- ZnAlSbTe in #31: GLLB-SC calculated difference between the direct and fundamental band gaps (GLLB-SC) 0.00 eV
- Fe2(SeO3)3 in #176: HSE06 formation energy from the elements -1.1 eV per atom [measured: Fe2(SeO3)3 (phase not stated): formation enthalpy -1706.2 kJ/mol, or -1.2631 eV/atom (298 K)]
- SiTe in #36: G0W0 with spin-orbit coupling calculated band-gap energy 1.1 eV [measured: SiTe (amorphous): optical gap 1.24 eV (mobility edge to mobility edge transition, pump-probe reflectivity)]
- NaPO3 in #2: r2SCAN cell volume per atom 13 Å^3/atom [measured: NaPO3 (P21/c): volume 13.00 Å³/atom (diffraction)]
- NaLa(CO3)2 in #26: r2SCAN+rVV10 density 3.85 g cm⁻³, formation energy with respect to competing phases 35 meV/atom, cohesive energy E_c 6.11 eV per atom
- Rb2AgVSe4 (rubidium silver vanadium selenide) in #70: HSE06 calculated band-gap energy 2.0 eV
- Ag2InBSe4 in #1, no spin: r2SCAN+rVV10 formation energy from the elements -0.3 eV per atom
- V2IrB2 (vanadium iridium boride) in #58: r2SCAN density 10.37 g cm⁻³, formation energy with respect to competing phases 50 meV/atom, cohesive energy E_c 6.52 eV per atom, density of states at the Fermi energy 0.50 per eV per atom
- Mg2CoH5 (magnesium cobalt hydride) in #129: HSE06 calculated band-gap energy 1.3 eV [measured: band gap 2.0 eV (empty Mg p-states to valence band edge, X-ray absorption and emission)]
- La3Ni2Ge2 (lanthanum nickel germanide) in #57, no spin: r2SCAN cell volume per atom 22 Å^3/atom
- Y4NiMn3O12 (yttrium nickel manganese oxide) in #2, (11-2) surface: r2SCAN surface energy γ 1.3 J m⁻²
- intermetallic BaPdIn3 in #63: r2SCAN cell volume per atom 27 Å^3/atom